- Al₂SbBi [R3m]: LDA (remark: without LO-TO splitting) top optical phonon 317 cm⁻¹
- Hg3STe2 [P3m1], +1.5% uniaxial strain along [0001]: Stillinger-Weber (force field) (remark: without LO-TO splitting) top optical phonon 320 cm⁻¹
- NbWCN [Pmm2], (010) in-plane biaxial strain of -4.5%: GGA-PBEsol (remark: without LO-TO splitting) top optical phonon 744 cm⁻¹
- Li2PbWO6 [P4/m]: GGA-PBEsol (remark: without LO-TO splitting) top optical phonon 866 cm⁻¹
- RuNi [P4/mmm], +1.5% uniaxial strain along [100]: PET-OMat-S (machine-learned potential) (remark: without LO-TO splitting) top optical phonon 229 cm⁻¹
- ordered Cd₀.₅Hg₀.₅Se [P3m1]: PET-MAD-S 1.6 (machine-learned potential) (remark: without LO-TO splitting) top optical phonon 180 cm⁻¹
- La₂Pd₃IrSn₄ [P4mm]: PET-MAD-S 1.6 (machine-learned potential) (remark: without LO-TO splitting) top optical phonon 196 cm⁻¹
- Hg2Zn4Se3Te3 [P3m1]: SevenNet-l3i5 (machine-learned potential) (remark: without LO-TO splitting) top optical phonon 192 cm⁻¹
- SnSe, 2D form: GGA-PBEsol (remark: without LO-TO splitting) top optical phonon 197 cm⁻¹
- VCoSi [F4̄3m]: r²SCAN (remark: without LO-TO splitting) top optical phonon 373 cm⁻¹
- CdZrCSe [P3m1], +2% uniaxial strain along [0001], other dimensions held: GGA-PBE (remark: without LO-TO splitting) top optical phonon 728 cm⁻¹
- B2 ScRu [Pm3̄m], (111) in-plane biaxial strain of +2%: PET-OMAD-S (machine-learned potential) (remark: without LO-TO splitting) top optical phonon 221 cm⁻¹
- Pb₃S₂Se [P3̄m1]: AM05 (remark: without LO-TO splitting) top optical phonon 228 cm⁻¹
- stishovite (SiO2) [P42/mnm], -1.2% uniaxial strain along [110]: r²SCAN (remark: without LO-TO splitting) top optical phonon 972 cm⁻¹ [experiment: unstrained SiO2 (P42/mnm): highest zone-centre phonon 966.2 cm⁻¹ (Raman)]
- WO3 [Pm-3m]: GGA-PBE (remark: without LO-TO splitting) top optical phonon 561 cm⁻¹
- WC-type VN: GGA-PBE (remark: without LO-TO splitting) top optical phonon 584 cm⁻¹
- layered hexagonal AlN [P63/mmc]: GGA-PBEsol (remark: without LO-TO splitting) top optical phonon 689 cm⁻¹ [experiment: AlN (F-43m): highest zone-centre phonon 646 cm⁻¹ (film, infrared spectroscopic ellipsometry)]
- NbMg [Pm3̄m]: MACE-MPA-0 (machine-learned potential) (remark: without LO-TO splitting) top optical phonon 295 cm⁻¹
- InP, uniaxial ε_[111] = +2%, ε⊥ = 0: GGA-PBEsol (remark: without LO-TO splitting) top optical phonon 289 cm⁻¹ [experiment: unstrained InP (zinc blende, F-43m): highest zone-centre phonon 305 cm⁻¹ (single crystal, 300 K, Raman scattering)]
- HfGeO₄ [Cmmm]: PET-MAD-S 1.6 (machine-learned potential) (remark: without LO-TO splitting) top optical phonon 827 cm⁻¹
- B1 YAs, with the lattice vectors of YP: rev-vdW-DF2 (remark: without LO-TO splitting) top optical phonon 216 cm⁻¹
- wurtzite GaSb [P6₃mc], uniaxial ε_[112̄0] = +2.4%, ε⊥ = 0: GGA-PBEsol (remark: without LO-TO splitting) top optical phonon 215 cm⁻¹ [experiment: GaSb (F-43m): highest zone-centre phonon 226 cm⁻¹ (by Raman scattering, on a bulk sample)]
- WMoS₂Se₂ [P6̄m2], +3% equibiaxial strain in (0001), other strain components zero: GFN1-xTB (tight binding) (remark: doubtful: it relaxed to a cell whose proportions differ from the given one's by over 8%; without LO-TO splitting) top optical phonon 381 cm⁻¹
- ZnSiO₃ [Cm]: rigid-ion Morse (force field) (remark: doubtful: it relaxed to a cell whose proportions differ from the given one's by over 8%; without LO-TO splitting) top optical phonon 961 cm⁻¹